First-principles data

At the SevenNet-l3i5+D3(BJ) (machine-learned potential) level, tetragonal CdGeAs2 in I-42d (on the lattice of CdSiAs2) shows a wavenumber of the lowest-lying optical phonon at the Brillouin zone centre (negative if imaginary) of 25.53 1/cm.

According to MACE-MPA-0 (machine-learned potential), TaAs in I41md has a formation energy of -0.49 eV per atom.

According to DFT-LDA, monoclinic In3GaTe2Se2 in C2 (remark: doubtful: it includes the strain energy of another functional's geometry) has a formation energy of -0.34 eV per atom.

At the GFN1-xTB (tight binding) level, monoclinic ordered Sn0.25Ge0.5Si0.25 in Cm (-1.5% uniaxial strain along [100]) shows a strain energy per atom of 1.670 meV atom⁻¹ and a tension-positive uniaxial stress of -1.366 GPa.

At the DFT (PBEsol) level, Ba3S2Se in P-6m2 shows a second-order elastic constant C13 of 28.04 GPa, a second-order elastic constant C33 of 83.46 GPa, a second-order elastic constant C44 of 26.23 GPa, a Poisson's ratio (Hill) of 0.281, a polycrystalline longitudinal elastic wave velocity vl of 3.942 km/s and a shear sound speed (polycrystalline) of 2.176 km/s.

At the DFT (PBE) level, double perovskite Sr2IrCoO6 in I4/m shows a density of 7.011 g/cm^3, a mean distance to the closest neighbouring atom of 2.100 Å, a lattice parameter a of 5.561 Å, a c lattice constant of 8.003 Å and an average distance from the Co site to its 6 nearest neighbors of 2.015 Å.

At the DFT (PBE) level, Mg2ZnO3 in C2/m (-2% biaxial strain in the (010) plane) shows a CBM effective mass of 0.30 mₑ.

At the DFT (PBEsol) level, monoclinic MoP2 in C2/m shows a formation energy of -0.61 eV per atom.

At the HSE06 hybrid DFT level, rhombohedral CaZnO2 in R-3m shows a theoretical energy band gap of 3.93 eV.

At the r2SCAN meta-GGA level, B2 MgRh shows a cell volume per atom of 14.7 Å3/atom. In experiments on MgRh (Pm-3m), the volume is 14.88 Å³/atom (diffraction).

At the r2SCAN meta-GGA level, CuInSe2 in P-4m2 (-1% biaxial strain in the (001) plane) shows an out-of-plane strain normal to (001) of 1.327 %.

According to RPBE, rhombohedral TiBiAl2O6 in R3 has a maximum spin magnetic moment on a single atom of 0.748 μB.